DFT results

PET-MAD-S 1.6 (machine-learned potential) predicts that RaAgSF (space group P4/nmm) (+1.5% uniaxial strain along [001]) has a volume of 23.2 Å³/atom. r2SCAN+rVV10 gives Ni3Pd3Fe2 (space group Pmmm) (-3% biaxial strain in the (001) plane) a volume of 12.2 Å³/atom. PET-OMat-S (machine-learned potential) predicts that TiIn2RbCl6 (space group R3) has a volume of 33.0 Å³/atom. DFT (r2SCAN) predicts that Sr2SiS4 (space group Ama2) has a volume of 25.4 Å³/atom. DFT (r2SCAN) predicts that Ga4STe5 (space group C2/m) (remark: doubtful: this method may have relaxed the cell to another structure than the given one) has a volume of 26.7 Å³/atom. PET-OMat-S (machine-learned potential) predicts that RhRuSc4 (space group I422) (at 4 GPa) has a volume of 19.3 Å³/atom. PET-OMat-S (machine-learned potential) predicts that cubic germanium telluride (at 8 GPa) has a volume of 23.8 Å³/atom. Measurements on GeTe (Fm-3m) at ambient pressure find a volume of 27.27 Å³/atom (diffraction). DFT (PBEsol) gives NiAu2Cr (space group I-4m2) a volume of 14.4 Å³/atom. PET-OMat-S (machine-learned potential) gives Mo2TiSiN2 (space group P4mm) a volume of 12.2 Å³/atom. hybrid DFT (HSE06) gives Ir6Hf3ScY2 (space group Immm) a volume of 17.9 Å³/atom. DFT (r2SCAN) predicts that BaSrHf2O6 (space group P4/mmm) has a volume of 14.1 Å³/atom. EAM (force field) gives Al2Fe3Ti (space group P4/mmm) (-1.2% biaxial strain in the (001) plane) a volume of 13.8 Å³/atom. r2SCAN+rVV10 gives PdNbTe4 (space group Cm) a volume of 26.4 Å³/atom. DFT (PBEsol) predicts that GaCuBeSe3 (space group P1) (Cm order with 71% unlike pairs) (remark: doubtful: it relaxed to a cell whose proportions differ from the given one's by over 8%) has a volume of 20.0 Å³/atom. DFT (PBEsol) gives Nb2CrHfC4 (space group C2/m) (spins alternating (010) planes) a volume of 10.7 Å³/atom. DFT (r2SCAN) predicts that NiPt2Ti3Si3 (space group P3m1) (-1% uniaxial strain along [11-20]) has a volume of 15.9 Å³/atom. MACE-MPA-0 (machine-learned potential) gives PdGeSi (space group P4/nmm) a volume of 16.7 Å³/atom. DFT (r2SCAN) predicts that InCuSTe (space group R3m) has a volume of 25.9 Å³/atom. HSE03 gives Mo3Au (space group Pm-3n) a volume of 15.6 Å³/atom. hybrid DFT (HSE06) predicts that In2Cu2Te3S (space group C2) has a volume of 28.1 Å³/atom. DFT (PBEsol) gives Pb2Zn2SbPAs2 (space group P1) a volume of 27.0 Å³/atom. WC gives Al2CuRh (space group P4/mmm) a volume of 13.2 Å³/atom. MACE-MPA-0 (machine-learned potential) gives SnNiTl2Te4 (space group I-42m) a volume of 32.3 Å³/atom. PET-OMat-S (machine-learned potential) gives AlRu5Nb4 (space group P4/mmm) a volume of 15.6 Å³/atom.